[DFT (PBEsol)] tetragonal AgAlH4 (space group No. 88), lattice fixed to that of NaAlH4: calculated Eg^dir = 0.583 eV
[HSE06@PBE] argutite (GeO2), under biaxial strain of -1% in the (001) plane: calculated Eg^dir = 3.536 eV [observed: unstrained GeO2 (rutile, P42/mnm): band gap 4.68 eV]
[HSE06 hybrid DFT] beta-GaSe, under biaxial strain of -1.2% in the (0001) plane: calculated Eg^dir = 2.019 eV [observed: unstrained GaSe (P63/mmc): smallest direct gap 1.97 eV (powder, diffuse reflectance)]
[GLLB-SC] InSbSe2Te (space group R3m): calculated Eg^dir = 1.284 eV
[DFT-LDA] LaScO3 (space group C2/m): calculated Eg^dir = 3.787 eV [observed: LaScO3 (Pnma): band gap 6.0 eV (onset of optical conductivity)]
[HSE06 hybrid DFT] ilmenite-type MnSnO3 (space group R-3), -2.25% biaxial strain in the (0001) plane: calculated Eg^dir = 2.564 eV, largest atomic spin magnetic moment = 4.564 μ_B
[HSE06@PBE] beta-TaNO, under biaxial strain of +0.8% in the (010) plane: calculated Eg^dir = 3.615 eV [observed: unstrained TaNO (P21/c): smallest direct gap 2.67 eV (powder, optical)]
[GFN1-xTB (tight binding)] zinc-blende CuCl (space group F-43m), +2% uniaxial strain along [001], other dimensions held: calculated Eg^dir = 1.739 eV [observed: unstrained CuCl (F-43m): band gap 3.31 eV]
[DFT (PBEsol)] Cu2InGaO4 (space group P-3m1), +1.2% biaxial strain in the (0001) plane: calculated Eg^dir = 0.949 eV
[GW (G₀W₀@PBE)] trigonal ZrSSe (space group No. 156): calculated Eg^dir = 1.997 eV
[GW (G₀W₀@LDA)] 2H-SnS2 (space group No. 164), under biaxial strain of -0.8% in the (0001) plane: calculated Eg^dir = 2.655 eV [observed: unstrained SnS2 (CdI2 type, P-3m1): smallest direct gap 2.88 eV (single crystal, forbidden direct transitions, optical absorption)]
[DFT-LDA] tetragonal TiSi5N8 (space group No. 82), P = 3 GPa: calculated Eg^dir = 2.761 eV
[B3LYP] Ge2Sc2Te5 (space group P-3m1), +1.5% uniaxial strain along [0001], other dimensions held: calculated Eg^dir = 1.615 eV
[PBE0@PBE] orthorhombic KAsO2 (space group No. 57), under biaxial strain of -1% in the (100) plane: calculated Eg^dir = 5.836 eV
[PBE0] InAs, ε = +1.5% along [111], all other strain components zero: calculated Eg^dir = 0.424 eV [observed: unstrained InAs (sphalerite, F-43m): band gap 0.36 eV (at Γ)]
[HSEsol] monoclinic Sc2GeSiO7 (space group No. 8): calculated Eg^dir = 6.632 eV
[vdW-DF-cx] orthorhombic ordered Si0.5Ge0.5O2 (space group No. 65): calculated Eg^dir = 2.456 eV
[rev-vdW-DF2] monoclinic ordered W0.5Mo0.5O3 (space group No. 11): calculated Eg^dir = 1.968 eV
[r2SCAN meta-GGA] tetragonal KLaHf2S6 (space group No. 123): calculated Eg^dir = 1.242 eV
[PBE0] tetragonal ordered MgS0.8Se0.2 (space group No. 119): calculated Eg^dir = 4.773 eV
[HSE06 hybrid DFT] orthorhombic Ba2SnTiO6 (space group No. 25): calculated Eg^dir = 3.781 eV
[DFT (PBEsol)] tetragonal Ruddlesden-Popper Sr3Hf2O7, [110] axis strained uniaxially by -2%: calculated Eg^dir = 3.811 eV
[DFT (PBE)] Ag2H2OS (space group Pm) (remark: doubtful: the gap is so narrow that the bands may be crossed or inverted): calculated Eg^dir = 0.022 eV
[HSE06@PBE] PbCdSe2 (space group P3m1), on the lattice of PbCdS2: calculated Eg^dir = 1.729 eV
[PBE0@PBE] MgCdS2 (space group R-3m), +1.5% biaxial strain in the (0001) plane, other dimensions held: calculated Eg^dir = 3.115 eV
[HSE06@PBE] BaSrPdO3 (space group Imm2), at 3 GPa: calculated Eg^dir = 2.462 eV
[optB88-vdW] cubic ordered CuI0.25Cl0.75 (space group No. 215), (111) in-plane biaxial strain of -3%, no out-of-plane cell relaxation: calculated Eg^dir = 0.709 eV
[r2SCAN meta-GGA] trigonal MgSc2HfO6 (space group No. 164): calculated Eg^dir = 3.923 eV
[PBEsol+D3] alpha-Ga2O3 (space group No. 167), [1-100] axis strained uniaxially by +1.5%: calculated Eg^dir = 2.824 eV [observed: unstrained Ga2O3 (α (corundum), R-3c): smallest direct gap 5.3 eV]
[DFT-LDA] rhombohedral ordered Sc0.5Al0.5N (space group No. 166): calculated Eg^dir = 2.472 eV
[r2SCAN+rVV10] CdZnSnO4 (space group Pmma): calculated Eg^dir = 0.898 eV
[r2SCAN meta-GGA] rhombohedral BaSnF6 (space group No. 148), under biaxial strain of +1.5% in the (0001) plane: calculated Eg^dir = 6.202 eV